Calculated properties

Compound; Space group; Case; Method; Remark; Volume per atom [Å³ per atom]; experimental value
Ru2HgSi; P4/mmm; +2.4% [110] uniaxial strain; PET-MAD-S 1.6 (machine-learned potential); -; 14.7; -
ScInGa2N4; Pm; -; DFT (PBEsol); -; 13.0; -
Ti3NbO8; P2/m; (100) in-plane biaxial strain of +1.5%; GFN1-xTB (tight binding); -; 9.6; -
LiAlSn2P4; I-4; -; PBE+D3(BJ); -; 22.6; -
Sc2Zn3Sb4; P-43m; at a pressure of 1 GPa; SevenNet-l3i5 (machine-learned potential); -; 29.0; -
H3Cu2O3Cl; R-3m; (10-10) in-plane biaxial strain of +1.6%; r2SCAN meta-GGA; doubtful: the cell's symmetry or starting geometry may have kept it from a lower structure; 10.6; unstrained H3Cu2O3Cl (R-3m): volume 10.50 Å³/atom (diffraction)
Cu4In3GaO8; P-3m1; -; MACE-MPA-0 (machine-learned potential); -; 13.6; -
hcp iron; -; at a pressure of 6 GPa; r2SCAN meta-GGA; -; 9.7; Fe (Im-3m) at ambient pressure: volume 11.78 Å³/atom (298 K, diffraction)
MoVS4; P-3m1; -; PBE+D3(BJ); -; 16.9; -
rhombohedral potassium niobium oxide; -; at a pressure of 2 GPa; SevenNet-0 (machine-learned potential); -; 13.4; KNbO3 (P4mm) at ambient pressure: volume 12.98 Å³/atom (diffraction)
Sc5Al3N8; P2/m; ordered Pm structure with 54% unlike-atom pairs; DFT (PBE); -; 10.6; -
cubic germanium monosulfide; Fm-3m; -; DFT (PBEsol); -; 19.0; GeS (Pnma): volume 20.48 Å³/atom (diffraction)
NaLaZr2O6; P4/mmm; at a pressure of 12 GPa; r2SCAN meta-GGA; -; 13.1; -
YGe2TaO6; Fm-3m; -; PET-OMAD-S (machine-learned potential); -; 14.0; -
HfTaMoC3; C2; -; PET-MAD-S 1.6 (machine-learned potential); -; 11.2; -
Li8Eu2Nd5Si10; Cmmm; -; PBE+U; -; 20.3; -
HoV9Ge4; I4/mcm; -; DFT (PBE); -; 15.7; -
rock-salt tin monoselenide; -; -; PET-OMat-S (machine-learned potential); -; 27.8; volume 27.27 Å³/atom (diffraction)
Cu2HfVO4; P4/mmm; at a pressure of 4 GPa; SevenNet-l3i5 (machine-learned potential); -; 10.4; -
InBPSb; R3m; -; r2SCAN meta-GGA; -; 21.9; -
NbTiReWS8; Pmm2; -; r2SCAN+D3(BJ); -; 18.3; -
CoPS3; C2/m; -; rVV10; -; 18.1; -
Pb2ZrHfO6; P4mm; -; DFT (PBE); -; 14.7; -
Li2Zn; P6/mmm; -; DFT (PBEsol); -; 14.8; -
K4SnP2; R-3m; -; DFT (PBEsol); -; 35.8; -
SnSi5; P3m1; -; DFT (PBE); -; 22.7; -
Cs2MnFeS4; Imm2; (001) in-plane biaxial strain of -1%; DFT (PBE); not the ground state; 29.3; -
Ba2S3; I41md; +4.5% [001] uniaxial strain; WC; -; 28.1; -
sodium metaphosphate; R-3c; -; DFT-LDA; -; 7.7; NaPO3 (P21/c): volume 13.12 Å³/atom (diffraction)
TiPt2CoSi4; Pm; -; DFT (PBE); -; 14.6; -
FeB-type HfSi; Pnma; +1.2% biaxial strain in the (100) plane; PET-OMat-S (machine-learned potential); -; 17.4; unstrained HfSi (Pnma): volume 16.97 Å³/atom (diffraction)
ScAlN2; P4/mmm; (100) in-plane biaxial strain of +1.6%; PBE+D2; -; 10.4; -